Computed values

rhombohedral YAlO3 (space group R-3) by PBEsol => elastic tensor component C13 104.5 GPa, elastic tensor component C33 276.2 GPa, elastic tensor component C44 77.61 GPa, Poisson's ratio (Voigt–Reuss–Hill average) 0.327, longitudinal sound velocity vl (polycrystalline) 7.471 km s⁻¹, polycrystalline shear wave velocity 3.786 km s⁻¹ [experiment: YAlO3 (Pnma): longitudinal speed of sound = 8.127 km/s (isotropic value from measured K); YAlO3 (perovskite structure, Pnma): transverse speed of sound = 4.57 km/s (polycrystal)]
Zn5STe4 (space group R3m) by PBEsol => elastic tensor component C13 31.54 GPa, elastic tensor component C33 100.8 GPa, elastic tensor component C44 21.89 GPa, Poisson's ratio (Voigt–Reuss–Hill average) 0.299, longitudinal sound velocity vl (polycrystalline) 3.960 km s⁻¹, polycrystalline shear wave velocity 2.121 km s⁻¹
rhombohedral Rb4CdP2 (space group R-3m) by PBEsol => elastic tensor component C13 7.48 GPa, elastic tensor component C33 36.77 GPa, elastic tensor component C44 5.05 GPa, Poisson's ratio (Voigt–Reuss–Hill average) 0.296, longitudinal sound velocity vl (polycrystalline) 2.851 km s⁻¹, polycrystalline shear wave velocity 1.534 km s⁻¹
rhombohedral CaZrBi2 (space group R-3m) by PBEsol => elastic tensor component C13 44.15 GPa, elastic tensor component C33 77.12 GPa, elastic tensor component C44 43.40 GPa, Poisson's ratio (Voigt–Reuss–Hill average) 0.291, longitudinal sound velocity vl (polycrystalline) 3.355 km s⁻¹, polycrystalline shear wave velocity 1.821 km s⁻¹
trigonal MgTlBiCl6 (space group P312) by PBEsol => elastic tensor component C13 13.70 GPa, elastic tensor component C33 16.13 GPa, elastic tensor component C44 7.92 GPa, Poisson's ratio (Voigt–Reuss–Hill average) 0.339, longitudinal sound velocity vl (polycrystalline) 2.620 km s⁻¹, polycrystalline shear wave velocity 1.292 km s⁻¹
trigonal Bi2STeCl2 (space group P3m1) by rVV10 => elastic tensor component C13 17.55 GPa, elastic tensor component C33 28.43 GPa, elastic tensor component C44 11.40 GPa, Poisson's ratio (Voigt–Reuss–Hill average) 0.291
BeCu2Br4 (space group I-42m) by PBEsol => elastic tensor component C13 26.90 GPa, elastic tensor component C33 45.21 GPa, elastic tensor component C44 20.95 GPa, Poisson's ratio (Voigt–Reuss–Hill average) 0.302, longitudinal sound velocity vl (polycrystalline) 3.175 km s⁻¹, polycrystalline shear wave velocity 1.690 km s⁻¹
tetragonal B2CSe (space group I-42d) by PBEsol => elastic tensor component C13 109.2 GPa, elastic tensor component C33 407.7 GPa, elastic tensor component C44 213.9 GPa, Poisson's ratio (Voigt–Reuss–Hill average) 0.148, longitudinal sound velocity vl (polycrystalline) 9.613 km s⁻¹, polycrystalline shear wave velocity 6.179 km s⁻¹
rhombohedral La2YAlO6 (space group R-3) by PBEsol => elastic tensor component C13 91.12 GPa, elastic tensor component C33 252.3 GPa, elastic tensor component C44 37.75 GPa, Poisson's ratio (Voigt–Reuss–Hill average) 0.354, longitudinal sound velocity vl (polycrystalline) 5.929 km s⁻¹, polycrystalline shear wave velocity 2.821 km s⁻¹
tetragonal Zr2NbIn (space group P4/mmm) by PBEsol => elastic tensor component C13 92.17 GPa, elastic tensor component C33 139.8 GPa, elastic tensor component C44 59.50 GPa, polarization-averaged intraband plasma energy 4.436 eV, ħω_p,ab 4.980 eV, mean ρ0 × λ over crystal directions 10.64 10⁻¹⁶ Ω m²
tetragonal Y2LiSn (space group P4/mmm) by PBEsol => elastic tensor component C13 41.77 GPa, elastic tensor component C33 83.23 GPa, elastic tensor component C44 45.96 GPa, polarization-averaged intraband plasma energy 3.292 eV, ħω_p,ab 3.507 eV, ħω_p,c 2.814 eV
MgGeS3 (space group R-3) by PBEsol => elastic tensor component C13 44.49 GPa, elastic tensor component C33 118.6 GPa, elastic tensor component C44 29.25 GPa, Poisson's ratio (Voigt–Reuss–Hill average) 0.308, longitudinal sound velocity vl (polycrystalline) 5.974 km s⁻¹, polycrystalline shear wave velocity 3.145 km s⁻¹
Ni2AgZn (space group P4/mmm) by HSE06 => elastic tensor component C13 124.5 GPa, elastic tensor component C33 167.4 GPa, elastic tensor component C44 93.57 GPa, Poisson's ratio (Voigt–Reuss–Hill average) 0.326, longitudinal sound velocity vl (polycrystalline) 4.757 km s⁻¹, polycrystalline shear wave velocity 2.420 km s⁻¹
trigonal ScHfSbO6 (space group P312) by PBEsol => elastic tensor component C13 111.5 GPa, elastic tensor component C33 190.8 GPa, elastic tensor component C44 90.49 GPa, Poisson's ratio (Voigt–Reuss–Hill average) 0.288, longitudinal sound velocity vl (polycrystalline) 6.398 km s⁻¹, polycrystalline shear wave velocity 3.489 km s⁻¹
tetragonal Mg2CdZnSe4 (space group P-42m) by PBEsol+U => elastic tensor component C13 45.05 GPa, elastic tensor component C33 65.20 GPa, elastic tensor component C44 24.14 GPa, Poisson's ratio (Voigt–Reuss–Hill average) 0.350, longitudinal sound velocity vl (polycrystalline) 4.144 km s⁻¹, polycrystalline shear wave velocity 1.989 km s⁻¹
Sr2LaBiO6 (space group R-3) by PBEsol => elastic tensor component C13 61.98 GPa, elastic tensor component C33 145.8 GPa, elastic tensor component C44 45.75 GPa, Poisson's ratio (Voigt–Reuss–Hill average) 0.301, longitudinal sound velocity vl (polycrystalline) 5.170 km s⁻¹, polycrystalline shear wave velocity 2.756 km s⁻¹
rhombohedral Ba3Y4O9 (space group R-3) by PBEsol => elastic tensor component C13 63.20 GPa, elastic tensor component C33 213.8 GPa, elastic tensor component C44 39.15 GPa, Poisson's ratio (Voigt–Reuss–Hill average) 0.308, longitudinal sound velocity vl (polycrystalline) 5.631 km s⁻¹, polycrystalline shear wave velocity 2.967 km s⁻¹
rhombohedral Ti2Cu3Ga (space group R-3m) by PBEsol => elastic tensor component C13 93.19 GPa, elastic tensor component C33 258.4 GPa, elastic tensor component C44 75.46 GPa, maximum site-projected spin moment 1.035 Bohr magnetons, Poisson's ratio (Voigt–Reuss–Hill average) 0.276, longitudinal sound velocity vl (polycrystalline) 5.885 km s⁻¹
Hf2Sn2PtS10 (space group P-3m1) by rVV10 => elastic tensor component C13 14.94 GPa, elastic tensor component C33 37.65 GPa, elastic tensor component C44 10.87 GPa, Poisson's ratio (Voigt–Reuss–Hill average) 0.246
tetragonal BaPb2SnTe4 (space group P4/mmm) by PBEsol => elastic tensor component C13 5.97 GPa, elastic tensor component C33 101.2 GPa, elastic tensor component C44 8.25 GPa, Poisson's ratio (Voigt–Reuss–Hill average) 0.283
rhombohedral HgMg3S3Se (space group R3m) by PBEsol => elastic tensor component C13 38.41 GPa, elastic tensor component C33 86.81 GPa, elastic tensor component C44 14.53 GPa, Poisson's ratio (Voigt–Reuss–Hill average) 0.364, longitudinal sound velocity vl (polycrystalline) 4.477 km s⁻¹, polycrystalline shear wave velocity 2.068 km s⁻¹
hexagonal MgGeSe2 (space group P6_3mc) by rVV10 => elastic tensor component C13 19.36 GPa, elastic tensor component C33 70.69 GPa, elastic tensor component C44 3.95 GPa, Poisson's ratio (Voigt–Reuss–Hill average) 0.398
tetragonal CrPd4 (space group I4/m) by PBEsol (remark: not the ground state) => elastic tensor component C13 163.2 GPa, elastic tensor component C33 230.9 GPa, elastic tensor component C44 88.59 GPa, maximum site-projected spin moment 2.874 Bohr magnetons, Poisson's ratio (Voigt–Reuss–Hill average) 0.349, longitudinal sound velocity vl (polycrystalline) 4.939 km s⁻¹
trigonal CaAg2Se2 (space group P-3m1) by vdW-DF2 => elastic tensor component C13 31.50 GPa, elastic tensor component C33 68.49 GPa, elastic tensor component C44 18.55 GPa, Poisson's ratio (Voigt–Reuss–Hill average) 0.321, longitudinal sound velocity vl (polycrystalline) 3.576 km s⁻¹, polycrystalline shear wave velocity 1.835 km s⁻¹